[PBE] NaTlO2 (R-3m, No. 166): net magnetization = 0.0 Bohr magnetons per atom
[r2SCAN] Ca2Mg2Cu15 (R-3m, No. 166): V/N = 14 Å3/atom
[r2SCAN] Li2TiSiO5 (P-1, No. 2): net magnetization = 0.0 Bohr magnetons per atom
[r2SCAN] Mg4H(BH4)7 (Cm, No. 8): calculated bandgap energy = 6.8 eV
[r2SCAN+rVV10] Cs2AgAsBr6 (P4mm, No. 99): V/N = 33 Å3/atom
[PBE] LaFe2Ga2 (I4/mmm, No. 139): net magnetization = 0.7 Bohr magnetons per atom
[r2SCAN+rVV10] LiIn3I6 (Fm-3m, No. 225): formation energy from the elements = -0.6 eV/atom
[r2SCAN] LiTiO2 (I4_1/amd, No. 141): shear modulus μ = 126 GPa, Young's modulus (Y) = 305 GPa
[HSEsol] CsSn2Cl5 (I4/mcm, No. 140): calculated Eg^dir = 3.83 eV, calculated band-gap energy (incl. SOC) = 3.70 eV, theoretical density = 3.77 g/cc, energy relative to the most stable decomposition products = -16 meV/atom
[HSE06] CaMg2As2 (P-3m1, No. 164): calculated bandgap energy = 1.9 eV
[HSE06] BaAg2ZrS4 (I222, No. 23): calculated Eg^dir = 1.97 eV
[HSE06] Rb2MgHgF6 (R-3m, No. 166): calculated Eg^dir = 5.09 eV
[HSE06] ZnInGaS4 (P63mc): calculated bandgap energy = 0.8 eV
[HSE06+D3] CaZn2BiSb (P3m1): calculated Eg^dir = 0.19 eV, theoretical density = 6.67 g/cc, energy relative to the most stable decomposition products = 23 meV/atom
[r2SCAN] K2HgCoF6 (C2/m, No. 12): theoretical density = 4.90 g/cc, energy relative to the most stable decomposition products = 44 meV/atom, cohesive energy = 3.60 eV/atom
[r2SCAN] NaYSe2 (C2/m, No. 12): V/N = 25 Å3/atom
[a Pourbaix diagram (r2SCAN, with tabulated energies of ions and oxides)] LiMgSbO4 (C2/m, No. 12), pH: 7: thermodynamic driving force for aqueous decomposition at pH 7 and a potential of 1.23 V = 0.20 eV/atom, fraction of atoms, not counting oxygen and hydrogen, that pass into solution or the gas phase at pH 7 and a potential of 1.23 V = 50 %, PBR based on oxygen-containing solid products (pH 7, 1.23 V) = 0.7
[r2SCAN+rVV10] GdLuCu2Se4 (Pc, No. 7): net magnetization = 0.0 Bohr magnetons per atom
[DD-RSH-CAM with spin-orbit coupling] Cs2KP7 (Cm, No. 8): calculated bandgap energy = 3.5 eV
[r2SCAN+rVV10] Zr3O5Te (Pmmn, No. 59): calculated bandgap energy = 0.9 eV
[r2SCAN+U] NiUO4 (I-4m2): net magnetization = 0.0 Bohr magnetons per atom
[r2SCAN+rVV10] Cs2RhS2 (Ibam, No. 72): net magnetization = 0.0 Bohr magnetons per atom
[r2SCAN+rVV10] IrSCl3 (Cm, No. 8): calculated minimum vertical gap of the isolated monolayer minus its band gap = 0.08 eV, ionisation energy of a free-standing layer = 6.44 eV, vacuum-level shift from one side of a freestanding layer to the other = 0.50 eV, calculated bulk-to-monolayer band-gap widening = 0.10 eV, total magnetic moment per area of an isolated single layer = 0 μB per nm²
[evGW0 from PBE] Rb2NaYCl6 (Fm-3m, No. 225): Eg^dir (evGW₀) = 8.27 eV